DFT results

DFT-r2SCAN predicts that LaAlSe₃ [Pm-3m] has an average volume per atom of 24 Å^3/atom. DFT-HSE06 predicts that PbSnSeTe [P6₃mc] has a computed smallest direct gap of 1.196 eV and a directionally averaged hole effective mass (harmonic mean) of 0.366 mₑ. mBEEF gives BaAlCuS3 [Cmcm] a computed band gap of 1.2 eV. In the lab, AuCu3 (Pm-3m) shows a volume of 13.08 Å³/atom (diffraction). DFT-PBEsol gives L12 AuCu₃ [Pm-3m] an average volume per atom of 13 Å^3/atom. DFT-PBEsol predicts that Ni₂W₂Si₃Ge [P4mm] (+3% shear strain between [100] and [001]) has a near-Fermi-level density of states (DOS, window half-width ≈ 0.2 eV) of 0.743 states/eV per atom, a strain energy per atom of 1.476 meV/atom and a shear stress component of 1.228 GPa. DFT-HSE06 predicts that LaRhSiP [P4/nmm] has a ΔEf of -1.4 eV per atom. DFT-PBEsol predicts that AlBN₂ [P3m1] (+1.5% biaxial strain in the (0001) plane) (remark: without LO-TO splitting) has a highest phonon wavenumber at q = 0 (without LO–TO splitting) of 1016 cm-1. HSE06+D3 gives PNO₂F₆ [C2/m] (-2% biaxial strain in the (001) plane) a computed smallest direct gap of 5.784 eV, a strain energy per atom of 2.292 meV/atom and an average of the two in-plane principal stresses (tension taken as positive) of -0.814 GPa. HSE12 gives La₂YIn₃S₆ [C2/m] (+1.5% biaxial strain in the (010) plane) a computed band gap of 2.2 eV. Measurements on PtS2 (P-3m1) find a volume of 18.26 Å³/atom (diffraction). vdW-DF-cx gives 1T-PtS₂ (remark: doubtful: it relaxed to a cell whose proportions differ from the given one's by over 8%) an average volume per atom of 17 Å^3/atom. TASK predicts that GaBN₂ [P-4m2] has an effective mass of electrons of 0.44 mₑ. DFT-HSE06 gives RbFeGaF₆ [P312] (+3.6% shear strain between [0001] and [1-100]) a maximum spin magnetic moment on a single atom of 3.635 Bohr magnetons and a shear stress component of 0.427 GPa. DFT-PBEsol predicts that Be₂Zn₂STe₃ [Pmm2] (at 1.5 GPa) has a directionally averaged hole effective mass (harmonic mean) of 0.283 mₑ and a median energy of optical transitions of 5.043 eV. DFT-PBEsol gives Ca₄BiS₂Cl [I4/mmm] a ΔEf of -1.7 eV per atom. DFT-r2SCAN predicts that Ti₂Rh₄Ni₂B [I4/mmm] (+2% uniaxial strain along [110]) has an average volume per atom of 13 Å^3/atom. LAK predicts that RuRh2CoAl4 [R-3m] has a near-Fermi-level density of states (DOS, window half-width ≈ 0.2 eV) of 0.164 states/eV per atom. DFT-HSE06 predicts that AgMnSi [P4/nmm] has a near-Fermi-level density of states (DOS, window half-width ≈ 0.2 eV) of 0.258 states/eV per atom, a degree of spin polarisation around EF of 44.38 % and a maximum spin magnetic moment on a single atom of 4.075 Bohr magnetons. DFT-r2SCAN gives Ba₃In₂P₄ [C2/c] a directionally averaged hole effective mass (harmonic mean) of 0.437 mₑ. DFT-r2SCAN gives RbYbS₂ [P6₃/mmc] (remark: 4f levels left out) a computed smallest direct gap of 3.569 eV. DFT-HSE06 gives ZrNi₄Sb [F-43m] (+1.2% biaxial strain in the (001) plane) a near-Fermi-level density of states (DOS, window half-width ≈ 0.2 eV) of 0.124 states/eV per atom, a degree of spin polarisation around EF of -6.70 % and a maximum spin magnetic moment on a single atom of 0.470 Bohr magnetons. DFT-r2SCAN predicts that Ta₃Nb₇ [C2/m] (+1% biaxial strain in the (010) plane) has an average volume per atom of 18 Å^3/atom. DFT (LDA) gives W₂Co₃Al₃ [P4mm] a near-Fermi-level density of states (DOS, window half-width ≈ 0.2 eV) of 0.816 states/eV per atom. EAM (force field) predicts that TiTa7 [P4/mmm] (+1% uniaxial strain along [001]) has an average volume per atom of 18 Å^3/atom. DFT (LDA) predicts that Ba₃As₂S₈ [P-3m1] (+1.5% biaxial strain in the (0001) plane, other dimensions held) has an effective mass of electrons of 0.41 mₑ. r2SCAN+D3(BJ) predicts that C₄H₈N₃O₄As [P1] (at 1 GPa) has a relative change in volume ΔV/V0 of -5.585 %. rigid-ion Morse (force field) predicts that Mg6TiO8 [Fm-3m] (+2% uniaxial strain along [001]) (remark: without LO-TO splitting) has a highest phonon wavenumber at q = 0 (without LO–TO splitting) of 776 cm-1. MACE-MPA-0 (machine-learned potential) gives CuZn₂Ge [P6₃/mmc] a Voigt–Reuss–Hill shear modulus of 9.13 GPa, a Hill-averaged Young's modulus of 26.43 GPa, an elastic constant C11 of 100.3 GPa, an elastic constant C12 of 94.15 GPa, an elastic constant C13 of 56.90 GPa and an elastic constant C33 of 135.2 GPa. Experimentally, unstrained MgGeO3 (phase not stated) has a refractive index of 1.759 (at 589 nm, greatest principal value). DFT-PBEsol gives post-perovskite MgGeO₃ (-1% biaxial strain in the (100) plane) a strong-absorption edge at α = 10 × 10⁴ cm⁻¹ of 4.494 eV, a R at 589 nm of 12.05 %, a refractive index n (λ = 589 nm) of 2.064, an imaginary refractive index (589 nm) of 0.000, a refractive index n (λ = 193 nm) of 2.337 and an imaginary refractive index (193 nm) of 0.354. As measured, C10H6S2 (P-1) at ambient pressure has a volume of 11.80 Å³/atom (298 K, diffraction). r2SCAN+D3(BJ) predicts that C₁₀H₆S₂ [P-1] (at 0.5 GPa) has an average volume per atom of 11 Å^3/atom. DFT-r2SCAN predicts that HfTi₄MoSi₄ [P4/m] (+2.4% uniaxial strain along [110], other dimensions held) has a near-Fermi-level density of states (DOS, window half-width ≈ 0.2 eV) of 0.441 states/eV per atom, a strain energy per atom of 8.089 meV/atom and a σ (uniaxial, tension positive) of 7.299 GPa. DFT-PBEsol predicts that BaCuO₂ [Cmmm] has a ΔEf of -1.6 eV per atom. DFT-PBEsol gives Ti₂Fe₂RhCuAl₂ [P-4m2] an average volume per atom of 13 Å^3/atom.